Calculated properties

rock salt InN in Fm-3m, no. 225; r2SCAN+rVV10; volume per atom: 12.5 A^3/atom [experimental value: InN (P63mc): volume = 15.39 Å³/atom (diffraction)]
Hf3WTi2N6 in C2/m; DFT-r2SCAN; mean density of states in a window of roughly ±0.4 eV centred on E_F: 0.410 states/eV per atom
Cu₃Ge in Pm-3m, no. 221; DFT-PBEsol; computed band-gap energy: 0.00 eV
GaInO₃ in C2/m, no. 12; DFT-PBEsol; average electron effective mass: 0.18 m0
ZnBi₂Te₄, 2D slab, under an in-plane biaxial strain of +3.6%; GLLB-SC; average electron effective mass: 0.10 m0
tetragonal GeO₂, ε_[100] = -1%, uniaxial; MACE-MPA-0 (machine-learned potential); ΔE vs. the undeformed cell: 0.598 meV atom⁻¹; uniaxial normal stress (compression negative): -1.971 GPa
Sc₂In₃AlN₆ in P2/m, no. 10; SevenNet-l3i5 (machine-learned potential); incompressibility: 181 GPa
GeSiO₄ in P6₃, no. 173, at a pressure of 3 GPa; PBE0@PBE; computed direct band gap: 7.119 eV
In5P2Sb3 in R3m, -0.75% biaxial strain in the (11-20) plane; PET-MAD-S 1.6+D3(BJ) (machine-learned potential); ΔE vs. the undeformed cell: 1.029 meV atom⁻¹; ⟨σ_∥⟩ (tension positive): -0.727 GPa
In₂Ga₂Al₃P₇ in I-4m2, no. 119; DFT-PBE; volume per atom: 22.7 A^3/atom
CaCl2 in P42/mnm; DFT-r2SCAN; average electron effective mass: 0.90 m0
Pt₂Sn in P6₃/mmc, no. 194, at a pressure of 20 GPa; DFT-PBEsol; volume per atom: 15.5 A^3/atom
tetragonal BaNi₂As₂ in I4/mmm, no. 139, +2.25% biaxial strain parallel to (001); DFT-PBE; DOS at E_F: 0.721 states/eV per atom
MnO2 in Pnnm; DFT-PBEsol; volume per atom: 9.0 A^3/atom [experimental value: MnO2 (P42/mnm): volume = 9.25 Å³/atom (diffraction)]
Ti₂TaNbRu₄ in P4/mmm, no. 123, [110] axis strained by +2%, remaining dimensions unchanged; DFT-PBE; computed band-gap energy: 0.00 eV
VO in I-4m2, no. 119; PBEsol+U; mean density of states in a window of roughly ±0.4 eV centred on E_F: 0.709 states/eV per atom
MnFeP₂ in Cc, no. 9; PET-OMat-S (machine-learned potential); Hill-averaged shear modulus G_H: 114.7 GPa; E_Hill: 281.8 GPa; max. Γ phonon freq. (computed cell): 423.5 1/cm; total energy with respect to the Pmn21-ordered phase: -6.931 meV atom⁻¹
Na₆CSe in P-6m2, no. 187; DFT-PBE; volume per atom: 23.2 A^3/atom
InBP₂ in R3m, no. 160; DFT-PBEsol; formation energy per atom: 0.14 eV/atom
Ag₂CuSn in Pmm2, no. 25; DFT-r2SCAN; formation energy per atom: 0.08 eV/atom
SnGeBi₄Se₈, 2D slab; DFT-r2SCAN (remark: doubtful: the k-points may have missed a band edge, or a crossing of bands); E_vac − E_VBM: 5.90 eV
K₃BaSe₂Cl in P4/mmm, no. 123; DFT-PBEsol; computed direct band gap: 1.059 eV
CoO in R3m, no. 160, -1% biaxial strain parallel to (0001); DFT-PBEsol; lattice parameter along the a axis: 3.108 Å; c-axis length: 7.514 Å; crystallographic density D_x: 5.940 g cm⁻³; average nearest-neighbour interatomic distance: 1.858 Å; minimum first-shell distance around Co: 1.858 Å; longest Co–neighbour distance in the first coordination sphere: 1.907 Å [experimental value: unstrained CoO (phase not stated): density = 6.45 g/cm³ (cubic)]
NaSbBr₂Cl₂ in Pm, no. 6; PBE+D3(BJ); lattice parameter along the a axis: 6.556 Å; lattice parameter b: 4.060 Å; c-axis length: 7.157 Å; crystallographic density D_x: 3.514 g cm⁻³; average nearest-neighbour interatomic distance: 2.729 Å; conventional unit cell angle β: 111.4 deg